monoclinic Ru3Co in #12, (0 0 1) surface, 9.1 Å film
functional: LDA
net magnetic moment μ: 0.19 μ_B/atom

rhombohedral GeSb2S4 in #160, As_{S} defect (site 3 of 4), 1 in 16
functional: MACE-MPA-0 (machine-learned potential)
remark: doubtful: it includes the strain energy of another functional's geometry
substitution energy E_sub: 0.87 eV

tetragonal LuNi2B2C in #139, (1 0 0) surface, 6.9 Å film
functional: r2SCAN
D(E) averaged from about 0.2 eV below to about 0.2 eV above E_F: 0.492 states/eV per atom

monoclinic SnSi7C8 in #8
functional: SCAN
theoretical width of the largest electronic gap close to E_F: 1.945 eV
theoretical energy gap between occupied and unoccupied states: 1.945 eV

tetragonal K5Sr2P3 in #139
functional: PBE
D_calc: 2.239 g/cm3
average nearest-neighbor distance: 3.320 Å
unit cell dimension a: 5.344 Å
unit cell dimension c: 24.09 Å
average nearest-neighbor distance around Sr (CN = 4): 3.099 Å

orthorhombic WMoSi4 in #65, neutral V_{W} defect, 48-atom cell, from the pure elements
functional: LDA
E_form: 3.32 eV

rhombohedral Li2NbBiO6 in #146, Ti_{Nb} defect, 1 in 4
functional: PBE
substitution energy E_sub: 1.57 eV

rhombohedral SnGeSeTe in #160
functional: PBEsol
volume: 26.2 Å3/atom

monoclinic Y3Sc2InN6 in #6, neutral Sc_{Y} defect (site 3 of 3), 24-atom cell
functional: PBEsol
theoretical width of the largest electronic gap close to E_F: 0.532 eV
theoretical energy gap between occupied and unoccupied states: 0.532 eV

tungstenite (WS2) in #194, 2D sheet, 3 layers
functional: LDA
theoretical energy band gap: 1.16 eV
expt.: WS2 (monolayer 1H, P63/mmc): optical gap 2.1 eV (monolayer, 78 K, photoluminescence)

WRuN in P4/nmm, neutral N vacancy, 24-atom cell
functional: r2SCAN
D(E) averaged from about 0.4 eV below to about 0.4 eV above E_F: 0.665 states/eV per atom

TiSi2 in Immm, (010) surface, 11.9 Å film
functional: PBE
Fermi-level density of states: 0.449 states/eV per atom

orthorhombic BeNi3Al2 in #65, (0 1 0) surface, 12.0 Å film
functional: PW91
D(E) averaged from about 0.2 eV below to about 0.2 eV above E_F: 0.501 states/eV per atom

rock-salt PbTe in Fm-3m, (110) surface, 9.1 Å film
functional: HSE03
theoretical energy band gap: 1.18 eV
expt.: bulk PbTe (Fm-3m): band gap 0.31 eV (direct)

La2Pd2Cd in P4/mbm, neutral Cd-on-Pd antisite, 30-atom cell
functional: r2SCAN
D(E) averaged from about 0.4 eV below to about 0.4 eV above E_F: 0.635 states/eV per atom

Ti2CN in R-3m
functional: PET-OMat-S (machine-learned potential)
volume: 9.9 Å3/atom

orthorhombic MgCd3O4 in #38
functional: r2SCAN
hole conductivity effective mass (directional harmonic mean): 0.475 m_e

CrBr3, 2D sheet
functional: PBEsol
unit cell dimension a: 6.293 Å
average nearest-neighbor distance: 2.479 Å
distance between the outermost atomic planes: 2.838 Å
average nearest-neighbor distance around Br (CN = 2): 2.479 Å

triclinic ScAlBr5Cl in #1
functional: MS2
remark: doubtful: it includes the strain energy of another functional's geometry
mixing energy relative to ScAlCl6 and ScAlBr6 in the R-3 structure: 5.451 meV per atom

Heusler MnNi2Sb in Fm-3m, (110) surface, 8.4 Å film
functional: PBEsol
vacuum work function: 4.47 eV

InN, (10-10) surface, 12.3 Å film
functional: PW91
remark: doubtful: it includes the strain energy of another functional's geometry
γ_surf: 1.25 J/m2

SrAl4 in I4/mmm, Ca substituting for Sr, 1 in 5
functional: PBE
unit cell dimension a: 4.440 Å
unit cell dimension c: 11.27 Å
⟨d_NN⟩ (dopant site, 16-fold coordination): 3.484 Å
relative change in volume per atom: -1.009 %

trigonal CrMnTe2 in #164, (10-10) surface, 14.2 Å film
functional: PBEsol
average nearest-neighbor distance: 2.747 Å
vertical distance between the film's topmost and bottommost nuclei: 13.05 Å
shortest nearest-neighbor distance: 2.724 Å

monoclinic MoSTe in #8, neutral V_{S} defect (site 2 of 3), 27-atom cell, from the pure elements
functional: rVV10
E_form: 2.99 eV